With PBE, we obtain for neutral sulfur on the molybdenum site (SMo) in a sheet of molybdenum(IV) sulfide (MoS2) (under +1.5% of biaxial strain in its plane, 36-atom cell, S-rich) (remark: doubtful: it includes the strain energy of another functional's geometry) a defect formation energy of 3.69 eV.

With PBEsol, we obtain for the (11-20) surface of Bh CoPt (space group P-6m2) (8.0 Å film) a mean distance to the nearest neighbour of 2.465 Å, a distance between the film's outermost nuclei of 6.727 Å and a shortest distance between two atoms of 2.384 Å.

With PBEsol, we obtain for a (1 1 0)-oriented surface of cubic ScAu2In intermetallic (space group Fm-3m) (9.5 Å film) a density of states within about 0.2 eV of the Fermi level of 0.575 states/eV per atom.

Calculations on the (0 1 0) orthorhombic Ga2AlNAs2 surface (space group Imm2) (3.8 Å film) with optB88-vdW (remark: doubtful: it includes the strain energy of another functional's geometry) yield a surface energy of 0.59 J/m2.

With PBEsol, we obtain for FeCoPtNi (space group Pm) a net moment of 1.31 μB/atom. Experiment gives Fe0.25Co0.25Ni0.25Pt0.25 (alloy, Fm-3m) a saturation moment per atom of 1.456 μB (50 K, isothermal magnetization curve).

Calculations on Nb2AlC MAX phase (space group P63/mmc) with PBE yield a volume of 14.7 Å³/atom.

With LDA, we obtain for a neutral Ti vacancy (site 2 of 2) in HfWTi2O8 (space group Cmm2) (24-atom cell) a density of states within about 0.4 eV of the Fermi level of 0.000 states/eV per atom.

Calculations on a sheet of W2MoS6 (space group Cm) (1 layer) with LDA yield an electron affinity of 4.19 eV.

Calculations on a neutral Te interstitial in NaAgTe (space group P4/nmm) (24-atom cell) with r²SCAN yield a calculated widest gap near the Fermi level of 0.634 eV and a calculated gap between filled and empty levels of 0.634 eV.

With r²SCAN, we obtain for N substituting for O (next to 1 Sb and 1 Ta) in K2TaSbO6 (space group P4/mmm) (16.7% N) (remark: doubtful) a largest spin moment on one atom of 0.553 μB.

With MACE-MPA-0 (machine-learned potential), we obtain for Sc3Ga2AlN6 (space group Cm) an energy of formation of -1.22 eV/atom.

With PBE, we obtain for a neutral Hf-on-Li antisite in Li2HfF6 (space group P-31m) (27-atom cell) (remark: doubtful) a largest spin moment on one atom of 0.394 μB.

Calculations on the (10-10) wurtzite cadmium(II) telluride surface (4.0 Å film) with GLLB-SC yield a calculated band gap of 2.86 eV. Measurements on CdTe (P63mc) find a band gap of 1.47 eV (film, UV-Vis absorption).

Calculations on the (1 1 0) rock-salt indium(III) nitride surface (8.3 Å film) with PBE yield a work function of 4.51 eV.

Calculations on the (110) surface of TaVRu2 (space group P4/mmm) (6.2 Å film) with PBE yield a work function of 4.39 eV.

Calculations on the (11-20) surface of ScCu2AlO4 (space group P-3m1) (7.5 Å film) with SevenNet-0 (machine-learned potential) yield a surface energy of 0.89 J/m2.

With PBE+D3(BJ), we obtain for iodine at the tellurium position (ITe) in rhombohedral chromium silicon tritelluride (CrSiTe3) (space group R-3) (1 in 18) a substitution energy of 0.16 eV.

Calculations on selenium at the nitrogen position (SeN) in tetragonal iron mononitride (FeN) (space group I-4m2) (under +2.4% of biaxial strain in the (001) plane, 12.5% Se) with PBEsol yield a density of states within about 0.4 eV of the Fermi level of 0.780 states/eV per atom, a spin polarisation near the Fermi level of -18.90 % and a largest spin moment on one atom of 0.785 μB.

Calculations on monoclinic ordered ZrAs1.25P0.75 (space group Pm) with PBEsol yield a density of 6.494 g/cm³, a mean distance to the nearest neighbour of 2.656 Å, a lattice constant a of 6.649 Å, a lattice constant b of 3.600 Å, a lattice constant c of 8.893 Å and a β of the conventional cell of 90.08 °.

Calculations on a free-standing 2D crystal of rhombohedral GST-124 (GeSb2Te4) (space group R3m) (2 layers) with rev-vdW-DF2 (remark: doubtful) yield a work function of 4.40 eV.

Calculations on phosphorus at the oxygen position (PO) (next to 1 Si) in sillimanite (Al2SiO5) (1 in 20) with r²SCAN yield a substitution energy of 8.82 eV.

With r²SCAN, we obtain for MgPdO2 (space group R-3m) a density of states within about 0.2 eV of the Fermi level of 1.286 states/eV per atom and a mean Fermi velocity of 1.559 10⁵ m/s.

Calculations on nitrogen at the carbon position (NC) (next to 3 Mo and 3 Nb) in trigonal niobium tungsten molybdenum carbide NbWMoC3 (space group P3m1) (1 in 12) with rev-vdW-DF2 (remark: doubtful: it includes the strain energy of another functional's geometry) yield a substitution energy of -2.04 eV.

Calculations on Cd substituting for Al in Ga3AlP2As2 (space group P1) (1 in 4) with PBE yield a substitution energy of 1.63 eV.

With PBEsol, we obtain for the (010) surface of TiNbO4 (space group Cmmm) (10.1 Å film) a work function of 4.19 eV.

With HSE06, we obtain for the (1 0 0) rutile stannic oxide surface (9.5 Å film) a calculated smallest direct gap of 3.231 eV. When bulk SnO2 (P42/mnm) is measured, the band gap is 3.62 eV (300 K).

Calculations on the (11-20) trigonal AlBNP surface (space group P3m1) (9.5 Å film) with r²SCAN yield a mean distance to the nearest neighbour of 1.716 Å, a distance between the film's outermost nuclei of 8.436 Å and a shortest distance between two atoms of 1.409 Å.

Calculations on a neutral missing bismuth atom (VBi) (site 3 of 3) in triclinic Bi3SbTe6 (space group P1) (30-atom cell, from the pure elements) with RPBE+D3 (remark: doubtful: it includes the strain energy of another functional's geometry) yield a defect formation energy of 2.16 eV.

Calculations on a (1 0 0)-oriented surface of tetragonal KMgBi intermetallic (space group P4/nmm) (9.7 Å film) with HSE06@PBE yield a calculated smallest direct gap of 0.989 eV. Experimentally, bulk KMgBi (P4/nmm) has a band gap of 0.02 eV (single crystal, 5.2 K, scanning tunnelling spectroscopy).

With PET-OMat-S (machine-learned potential), we obtain for the (1 0 0) tetragonal cobalt nickel silicide CoNi2Si6 surface (space group I4/mmm) (5.7 Å film) a surface energy of 1.45 J/m2.

Calculations on the (0001) surface of Mn3Sn (space group P63/mmc) (4.2 Å film) with RPBE yield a work function of 4.07 eV.

With PET-OMat-S+D3(BJ) (machine-learned potential), we obtain for rhombohedral Bi2SSeTe (space group R3m) a volume of 29.0 Å³/atom.